DFT results

Experiment gives unstrained CH7N7O4 (Pc) a volume of 9.59 Å³/atom (293 K, diffraction). When CH7N7O4 in Pc (+1.2% biaxial strain parallel to (001)) is calculated with PET-OMAD-S+D3(BJ) (machine-learned potential), the volume is 8.9 Å³ per atom.